Simulation summary

tetragonal Zr₂CoAg intermetallic [P4/mmm] by r²SCAN + spin-orbit coupling -> orbital moments (spins along b, Zr) -0.007 μB
monoclinic RbGeH [P2₁/m] by r²SCAN+rVV10 shifted to the HSE06 gap -> direct absorption at 589 nm 16 per μm
monoclinic HgIF [P2₁/m] by r²SCAN+rVV10 -> field gradient Vzz (Hg) 22.0 ×10²¹ V/m², field gradient's asymmetry (Hg) 0.25, quadrupole coupling size (Hg) 206 MHz, highest NQR line (Hg) 104 MHz
AgAlSi3O8 [P-1], at 300 K by r2SCAN meta-GGA -> lattice thermal conductivity within one 100 nm grain (a) 1.9 W/(m K)
trigonal rubidium vanadium oxide (Rb₃V₅O₁₄) [P31m], for T = 300 K by r2SCAN meta-GGA -> frequency below which heat is carried in 100 nm grains (50%) 84 cm-1
AuCd-type MoPt, using the r²SCAN-relaxed structure by RPA -> energy of formation -0.39 eV/atom
rhombohedral Mg₂PtCu₃ intermetallic [R3̄m] by r2SCAN meta-GGA -> field gradient Vzz (Pt) -31.4 ×10²¹ V/m², field gradient's asymmetry (Pt) 0.00
triclinic RbSb₂Se₄ [P1̄] by r²SCAN + spin-orbit coupling (remark: The undoped crystal's own electrons and holes change the coefficient by 10 μV/K or more up to 10¹⁸ per cm³ at 900 K, and the second set's often at heavier doping and lower temperature too. Those values hang on the gap, and on giving electrons and holes the same relaxation time. r2SCAN usually makes a gap too narrow. HSE06 gives these bands a gap of 1.56 eV) -> undoped Seebeck coefficient with scattering by density of states (900 K) 63 μV/K
monoclinic FePd₈Al₂ intermetallic [C2/m] by r²SCAN + spin-orbit coupling -> orbital moments (spins along [0.31 0 1], Fe) 0.067 μB, orbital moments (spins along b, Fe) 0.060 μB
monoclinic Y₂MoO₆, neutral V_Mo, under molybdenum-rich conditions by r2SCAN meta-GGA -> unrelaxed formation energy 17.62 eV
monoclinic Ni₅Pt₂Ga₂ intermetallic [C2/m] by r²SCAN + spin-orbit coupling -> magnetic anisotropy constant 0.80 MJ/m³, magnetic anisotropy energy 0.18 meV per magnetic atom, magnetic anisotropy field 8.9 T, magnetic hardness parameter 4.41, bound on the energy product 10 kJ/m³
tetragonal Mn₂IrGa intermetallic [P4/mmm] by r2SCAN meta-GGA -> quadrupole coupling size (Ir) 476 MHz, highest NQR line (Ir) 238 MHz
amorphous WO₃, Cuᵢ, averaged over sites by r2SCAN meta-GGA (remark: the same calculation in HSE06 failed its lab check; a learned potential made the glass) -> transition level above valence band (+3/+2) 0.22 eV
YAG (YAG) [Ia3̄d], Cr_Al, on the 16a site, fractional coordinates 0, 0, 0 by r²SCAN with HSE06 band edges (remark: this method failed its lab check on such levels) -> transition level above valence band (+3/+2) 0.07 eV
HfZrAgAu [P4mm] by r2SCAN meta-GGA -> field gradient Vzz (Au) -19.0 ×10²¹ V/m², field gradient's asymmetry (Au) 0.00
tetragonal lanthanum copper oxysulfide [P4/nmm] by GW (G0W0 from r²SCAN) -> calculated band gap 3.09 eV; vs experiment: band gap 3.14 eV (tetragonal layered LaCuOS-type, powder, optical absorption edge)